Calculated properties

SbFeO3 [R3m] (+1.5% [1-100] uniaxial strain) was studied in PET-OMat-S (machine-learned potential), where its mean atomic volume equals 13.9 Å³ per atom.
Within PBE+D3, ordered Ga0.75Al0.25N [Pm] (ε_biax = -3% in the (001) plane, all other strains zero) is found to have a CBM effective mass of 0.23 mₑ.
MgZn2O3 [P3m1] ((0001) in-plane biaxial strain of +2.4%) was studied in DFT (PBEsol), where its directional harmonic mean hole mass ⟨1/m_h*⟩⁻¹ equals 0.754 mₑ, its energy difference ΔE with respect to the unstrained lattice equals 8.145 meV/atom and its avg. in-plane stress (+ = tension) equals 4.434 GPa.
A freestanding sheet of FeCl2 (ferrous chloride) was studied in MS2, where its E_form equals -0.86 eV atom⁻¹.
A freestanding sheet of ZrPtS2Se2 (uniaxial strain of +4.5% parallel to the shortest primitive vector, no Poisson relaxation) was studied in r2SCAN meta-GGA (remark: doubtful), where its ionization potential (IP) equals 6.21 eV.
RhNiCuAl3 [Amm2] was studied in SCAN (remark: doubtful: it includes the strain energy of another functional's geometry), where its E_form equals -0.82 eV atom⁻¹.
Within SevenNet-l3i5 (machine-learned potential), ordered Ca0.5Sr0.5Ti0.5Zr0.5O3 [F-43m] is found to have an E_form of -3.12 eV atom⁻¹.
Within DFT (PBE), trigonal Te [P3121] (-0.75% biaxial strain in the (10-10) plane) is found to have a mean atomic volume of 34.8 Å³ per atom. In experiments on unstrained Te (P3221), the volume is 33.77 Å³/atom (diffraction).